orthorhombic Zn2SnO4 [Pbam], (001)-plane biaxial strain: +1% / rigid-ion Morse (force field) / energy relative to the unstrained cell: 2.087 meV/atom / mean in-plane stress, positive in tension: 2.917 GPa
rhombohedral BaSrHf2O6 [R3m] / GW (G0W0 from PBEsol) / computed smallest direct gap: 5.311 eV
monoclinic Fe3PdNi2 [C2/m], (001)-plane biaxial strain: -2% / EAM (force field) / volume: 11.8 Å³ per atom
Au / MS2 / density of states within about 0.2 eV of the Fermi level: 0.279 states/eV per atom / mean Fermi velocity: 13.52 10⁵ m/s / shear modulus (Hill average): 24.59 GPa / Young's modulus (Hill average): 70.57 GPa / elastic constant C11: 198.1 GPa / elastic constant C12: 171.3 GPa [lab value: shear modulus 28.5 GPa (fcc), Young's modulus 80 GPa (fcc, 298 K), C11 192.9 GPa (fcc, single crystal, 298 K), C12 157 GPa (fcc)]
V2RhCoGe2 [Pmn21] / DFT-PBE / volume: 13.8 Å³ per atom
cubic BaTiO3 [Pm-3m], (001)-plane biaxial strain: +2.4% / DFT-HSE06 / computed band gap: 2.84 eV [lab value: unstrained BaTiO3 (Pm-3m): band gap 3.41 eV (thermal gap from high-temperature equilibrium conductivity (above 600 C), conductivity minimum vs PO2)]
monoclinic Sn2SO5 [C2/m] / DFT-PBEsol / hole mass (harmonic mean over directions): 1.293 m_e
monoclinic Co3Mn2RuO8 [C2/m] / PBE+U / lattice constant a: 10.32 Å / lattice constant b: 6.097 Å / lattice constant c: 6.075 Å / β of the conventional cell: 125.2 °
monoclinic MgZn2O3 [C2/m], ε_[100] = +1.6%, uniaxial / DFT-PBEsol / mean electron effective mass: 0.23 electron masses
rhombohedral Ta3NbC4 [R-3m] / DFT (LDA) / density of states within about 0.2 eV of the Fermi level: 0.338 states/eV per atom
tetragonal CsInZr2O6 [P4/mmm] / SevenNet-l3i5 (machine-learned potential) / volume: 14.9 Å³ per atom
zinc-blende InP [F-43m], +1% biaxial strain in the (001) plane / DFT (LDA) / volume: 25.3 Å³ per atom [lab value: unstrained InP (F-43m): volume 25.03 Å³/atom (diffraction)]